{"formula": "InTlF3", "sg": "I4/mmm, No. 139", "xc": "SevenNet-l3i5 (machine-learned potential)", "E_f [eV atom⁻¹]": -2.12}
{"formula": "SnZrS2Se2", "sg": "C2/m, No. 12", "case": "atomically thin sheet, 1 layer thick", "xc": "rVV10", "E_f [eV atom⁻¹]": -0.81}
{"formula": "W2N3", "sg": "P63/mmc", "case": "F substituting for N (6-fold site), 4.17% F", "xc": "r2SCAN+D3(BJ)", "near-Fermi-level density of states (DOS, window half-width ≈ 0.4 eV) [states/eV per atom]": 0.332}
{"formula": "Cd5ZnS5Se", "sg": "P2, No. 3", "xc": "DFT-r2SCAN", "average volume per atom [A^3/atom]": 24.8}
{"formula": "beta-MoSi2", "xc": "rSCAN", "E_f [eV atom⁻¹]": -0.43, "lab value": "MoSi2 (I4/mmm): formation enthalpy = -132 kJ/mol (298 K, Knudsen effusion)"}
{"formula": "HfSe2", "sg": "R-3m, No. 166", "case": "atomically thin sheet, 1 layer thick", "xc": "rVV10", "ionisation energy [eV]": 5.68}
{"formula": "inverse Heusler CoFe2Ge", "case": "zirconium dopant on a cobalt site, sublattice concentration 1/8", "xc": "r2SCAN+rVV10", "remark": "doubtful", "total spin magnetic moment of the cell [μB]": 45.93}
{"formula": "Ta2RuN3", "sg": "P-62m", "case": "(10-10) surface, 13.3 Å film", "xc": "WC", "near-Fermi-level density of states (DOS, window half-width ≈ 0.2 eV) [states/eV per atom]": 0.637}
{"formula": "SnFe2Sr3O9", "sg": "P-3, No. 147", "xc": "TASK", "near-Fermi-level density of states (DOS, window half-width ≈ 0.4 eV) [states/eV per atom]": 0.139, "spin polarization near the Fermi level [%]": 42.52, "largest atomic spin magnetic moment [μB]": 3.631}
{"formula": "CrLiRbO4", "sg": "P31c, No. 159", "case": "fluorine dopant on an oxygen site (5-fold site), doped with 4.17% fluorine", "xc": "DFT-r2SCAN", "total spin magnetic moment of the cell [μB]": 1, "largest atomic spin magnetic moment [μB]": 0.831}
{"formula": "1T-PtSe2", "sg": "P-3m1", "xc": "r2SCAN+D3(BJ)", "a [Å]": 3.730, "cell parameter along the c axis [Å]": 5.234, "lab value": "a = 3.728, c = 5.081 Å (1T)"}
{"formula": "TaN", "sg": "P63/mmc", "xc": "DFT-HSE06", "average volume per atom [A^3/atom]": 10.5, "lab value": "volume = 9.89 Å³/atom (diffraction)"}
{"formula": "Rh3Ge2", "sg": "P-3m1, No. 164", "xc": "HISS", "remark": "doubtful", "near-Fermi-level density of states (DOS, window half-width ≈ 0.4 eV) [states/eV per atom]": 0.217}
{"formula": "In3Ni(100)", "sg": "P4_2/mnm, No. 136", "case": "10.1 Å thin film", "xc": "DFT-HSE06", "calculated energy band gap [eV]": 0.00}
{"formula": "Nb16Y2C9", "sg": "R3m, No. 160", "case": "widely separated impurity pair", "xc": "optB88-vdW", "near-Fermi-level density of states (DOS, window half-width ≈ 0.4 eV) [states/eV per atom]": 0.638}
{"formula": "ordered Zr0.5Ti0.5SnS4", "sg": "P2/m, No. 10", "case": "tellurium dopant on a sulfur site (next to 2 Sn and 1 Zr), sublattice concentration 1/16", "xc": "r2SCAN+D3(BJ)", "substitution energy E_sub [eV]": 1.06}
{"formula": "InNbO4", "sg": "P2/c", "case": "Zn substituting for Nb, 1 in 4", "xc": "AM05", "total spin magnetic moment of the cell [μB]": 3, "largest atomic spin magnetic moment [μB]": 0.602}
{"formula": "PtLaSbO6(11-20)", "sg": "P312, No. 149", "case": "7.9 Å thin film", "xc": "DFT-HSE06", "specific surface energy [J m-2]": 1.54}
{"formula": "Zr2Hf3CN4", "sg": "C2/m, No. 12", "case": "neutral carbon antisite on the nitrogen site (next to 6 Hf), 30-atom supercell", "xc": "DFT-PBEsol", "average displacement of first-nearest-neighbor atoms away from the defect site [Å]": -0.017, "largest host-atom relaxation distance [Å]": 0.025}
{"formula": "Cu2Pt3", "sg": "P4/m, No. 83", "xc": "MACE-MPA-0 (machine-learned potential)", "lowest ω_opt(Γ) (< 0 if imaginary) [1/cm]": 81.50}
{"formula": "V3SrO7", "sg": "Pmmn, No. 59", "case": "iron dopant on a vanadium site (10-fold site), sublattice concentration 1/12", "xc": "DFT-r2SCAN", "a [Å]": 5.277, "b-axis length [Å]": 10.44, "cell parameter along the c axis [Å]": 5.427, "⟨d_NN⟩ at the dopant site [Å]": 1.710, "volume change per atom [%]": -0.031}
{"formula": "stannite Cu2ZnGeSe4", "sg": "I-42m", "case": "Ir substituting for Cu, 1 in 8", "xc": "DFT-r2SCAN", "substitution energy E_sub [eV]": 2.48}
{"formula": "Mo3TiSe5Te3", "sg": "P1, No. 1", "case": "neutral interstitial selenium, 24-atom supercell", "xc": "DFT (LDA)", "near-Fermi-level density of states (DOS, window half-width ≈ 0.4 eV) [states/eV per atom]": 0.386}
{"formula": "Ni2ZrMg(010)", "sg": "Amm2, No. 38", "case": "8.4 Å thin film", "xc": "r2SCAN+rVV10", "specific surface energy [J m-2]": 1.93}